formula	symmetry	system	theory	remark	result	experiment
LaCdSbO	P4/nmm	-	r2SCAN meta-GGA	-	constant-volume specific heat (Cv, 298 K) 0.240 kJ/(kg K)	-
27R-SiC	-	p-type transport	HSE06 with spin–orbit coupling	-	thermopower at 900 K for a doping level of 1e+18 cm⁻³ 735 μV K⁻¹; thermopower at 900 K for a doping level of 1e+19 cm⁻³ 537 μV K⁻¹; thermopower at 900 K for a doping level of 1e+20 cm⁻³ 340 μV K⁻¹	-
Sr4LaMn5O13	Pm	-	r2SCAN+U and HSE06	-	ε(0) 19.3	-
Ca6Si2O	Fm-3m	-	r2SCAN meta-GGA	has imaginary modes; without LO-TO splitting	highest Γ-point phonon frequency 365 cm-1	-
YAlGeO5	Pbam	-	r2SCAN meta-GGA	-	percentage lattice strain Δa/a at 1% volume dilatation 0.44; Δb/b (%) per 1% ΔV/V 0.27; percent change in lattice parameter c per 1% change in volume 0.29	-
Sr9Cu2Zn4O14	C2/m	temperature: 300 K	r2SCAN meta-GGA	-	grain-interior phonon thermal conductivity parallel to a at 100 nm grain size 2.0 W/(m K); phonon thermal conductivity in the b direction inside one 100 nm grain 3.4 W/(m K); phonon thermal conductivity in the c direction inside one 100 nm grain 1.9 W/(m K)	-
Pt2In3	P-3m1	-	PBEsol with spin–orbit coupling	-	ħω_p 5.0 eV; r.m.s. band velocity at the Fermi level 0.97 ×10⁶ m/s; spin-summed density of states at the Fermi energy 0.20 per eV per atom; Eliashberg coupling constant λ 0.21; electron-phonon coupling parameter for transport 0.22; energy below which phonons contribute 50% of the transport coupling constant λtr 9.1 meV	-
Ti2GaN	P6_3/mmc	-	r2SCAN meta-GGA	-	Eliashberg coupling constant λ 0.30; percentage of the electron-phonon coupling constant λ from the three lowest branches 19 %; superconducting critical temperature Tc 0.00 K; superconducting Tc from anisotropic theory 0.00 K; phonon-enhanced Sommerfeld coefficient 5.0 mJ/(K² mol of formula units); spin-summed density of states at the Fermi energy 0.41 per eV per atom	-
BeCdSi2P4	I-4	-	r2SCAN meta-GGA	-	minimum Be–P interatomic distance 2.23 Å; minimum Si–P interatomic distance 2.25 Å; minimum Cd–P interatomic distance 2.50 Å	-
CaLa2HfO6	P2_1/c	-	r2SCAN meta-GGA	-	frequency of the strongest IR mode 312 cm-1; absolute infrared intensity of the most intense band 1109 km/mol; sum of IR intensities 9547 km/mol; highest LO frequency of the IR-active modes 626 cm-1	-
spinel CoCr2O4	-	temperature: 600 K	r2SCAN+U	-	median heat-carrier MFP 78 nm; median phonon group velocity (heat-carrying modes) 4.0 km s⁻¹; median lifetime of heat-carrying phonons 16 ps	-
TbTaO4	C2/c	temperature: 600 K	r2SCAN meta-GGA	-	lattice contribution to the thermal conductivity 3.0 W/(m K); kL (no isotope scattering) 3.0 W/(m K); κL at 100 nm grain size 2.6 W/(m K); lattice contribution to the thermal diffusivity 0.99 mm²/s; ρc_v 3.09 MJ/(m³ K); mode-heat-capacity-weighted average anharmonic linewidth as a percentage of frequency 4.8	-
AgAuCl4	C2/c	p-type transport	HSE06 with spin–orbit coupling	-	thermopower at room temperature for a doping level of 1e+18 cm⁻³ 575 μV K⁻¹; thermopower at room temperature for a doping level of 1e+19 cm⁻³ 379 μV K⁻¹; thermopower at room temperature for a doping level of 1e+20 cm⁻³ 206 μV K⁻¹; thermopower at room temperature for a doping level of 1e+21 cm⁻³ 107 μV K⁻¹	-
LaBiO3	R3c	temperature: 300 K	r2SCAN meta-GGA	-	lattice contribution to the thermal conductivity 2.6 W/(m K); kL (no isotope scattering) 2.6 W/(m K); κL at 100 nm grain size 2.1 W/(m K); lattice contribution to the thermal diffusivity 1.2 mm²/s; ρc_v 2.10 MJ/(m³ K); mode-heat-capacity-weighted average anharmonic linewidth as a percentage of frequency 4.3	-
PtCr2O8	C2/m	-	r2SCAN+rVV10	-	constant-volume specific heat (Cv, 298 K) 0.446 kJ/(kg K)	-
aragonite CaCO3	Pnma	-	r2SCAN meta-GGA	-	frequency of the strongest IR mode 1481 cm-1; absolute infrared intensity of the most intense band 1155 km/mol; sum of IR intensities 3204 km/mol; highest LO frequency of the IR-active modes 1601 cm-1	-
AcOCl	P4/nmm	temperature: 600 K	r2SCAN meta-GGA	-	lattice contribution to the thermal conductivity parallel to a 3.4 W/(m K); LTC along the b-axis 3.4 W/(m K); κL,c 1.1 W/(m K)	-
rock-salt HfN	Fm-3m	-	r2SCAN meta-GGA	-	resistivity ρ at 300 K 16.0 μΩ·cm	resistivity = 33 μΩ cm (295 K, handbook value)
Ca3AlSb3	Pnma	at 600 K	r2SCAN+rVV10	-	lattice contribution to the thermal conductivity parallel to a 0.96 W/(m K); LTC along the b-axis 1.4 W/(m K); κL,c 0.65 W/(m K)	-
BaMn2FeSi2O9	C2	-	r2SCAN+U	-	mean on-site force constant Φii of Ba 109 N/m; mean on-site force constant Φii of Mn 184 N/m; mean on-site force constant Φii of Fe 305 N/m; mean on-site force constant Φii of Si 748 N/m; mean on-site force constant Φii of O 273 N/m	-
CaY2O4	Fd-3m	temperature: 600 K	r2SCAN meta-GGA	-	median heat-carrier MFP 55 nm; median phonon group velocity (heat-carrying modes) 3.5 km s⁻¹; median lifetime of heat-carrying phonons 15 ps	-
TmP	Fm-3m	-	HSE06 hybrid DFT	-	equilibrium electron-hole pair density of the undoped crystal at room temperature 2.4e+20 cm^-3; equilibrium electron-hole pair density of the undoped crystal at 600 K 2.5e+20 cm^-3; equilibrium electron-hole pair density of the undoped crystal at 900 K 2.8e+20 cm^-3	-
BaB2O4	R3c	-	HSE06 hybrid DFT	-	ion-clamped dielectric constant 2.61; refractive index n 1.62; optical birefringence 0.116; reflectance R (hν < Eg) 0.056; electronic contribution to the polarizability 8.07 Å³ per formula unit	refractive index = 1.67 (single crystal), size of the birefringence = 0.12 (β, single crystal, at 532 nm)
Mg(ClO3)2·2H2O	P21/c	-	r2SCAN+rVV10	-	1D u_rms(Mg) at 0 K 0.057 Å; 1D u_rms(H) at 0 K 0.150 Å; 1D u_rms(Cl) at 0 K 0.051 Å; 1D u_rms(O) at 0 K 0.072 Å	-